Simulation summary

Cu2WTe4 (#121)
functional: r2SCAN+rVV10
bulk modulus B0: 26 GPa

huntite CaMg3(CO3)4
functional: r²SCAN
bulk modulus B0: 110 GPa

Sc6As5Te (#12)
functional: GGA-PBEsol
bulk modulus B0: 89 GPa

V2Se3 (#12)
functional: r2SCAN+rVV10
bulk modulus B0: 39 GPa

Zr2SnN (#194)
functional: r²SCAN
bulk modulus B0: 148 GPa

CeThN2 (#166)
functional: r²SCAN
bulk modulus B0: 138 GPa

NaMn2Cl6 (#12)
functional: r²SCAN
bulk modulus B0: 25 GPa

TaSb3O8 (#2)
functional: r²SCAN
bulk modulus B0: 86 GPa

Li4Co3Sb5O16 (#8)
functional: r2SCAN+U+rVV10
bulk modulus B0: 90 GPa

Nd2Mn3Sb4S12 (P-1)
functional: r²SCAN
bulk modulus B0: 42 GPa

La3B2N5 (#14)
functional: r²SCAN
bulk modulus B0: 131 GPa

Ba3GaN3 (#176)
functional: r²SCAN
bulk modulus B0: 45 GPa

Ga4AsP3 (#215)
functional: r²SCAN
bulk modulus B0: 84 GPa

TbCrGeO5 (#55)
functional: r2SCAN+U
bulk modulus B0: 189 GPa

spinel CoCr2O4
functional: r²SCAN
bulk modulus B0: 201 GPa
experiment: bulk modulus = 209 GPa (powder, synchrotron XRD in diamond anvil cell)

LaAu4Sn12 (#204)
functional: r²SCAN
bulk modulus B0: 73 GPa

Y2Cr3O12 (#70)
functional: r2SCAN+U
bulk modulus B0: 75 GPa

Hf2TiN2 (C2/m)
functional: r²SCAN
bulk modulus B0: 218 GPa

Ba10Bi4O3 (#139)
functional: r²SCAN
bulk modulus B0: 37 GPa

LiGd2RuO6 (#14)
functional: r²SCAN
bulk modulus B0: 134 GPa

SbAsTe3 (#12)
functional: r2SCAN+rVV10
bulk modulus B0: 26 GPa

InCrTeO6 (#150)
functional: r²SCAN
bulk modulus B0: 182 GPa

Y4NiGa3 (#25)
functional: r²SCAN
bulk modulus B0: 72 GPa

KZnSb (#194)
functional: r2SCAN+rVV10
bulk modulus B0: 30 GPa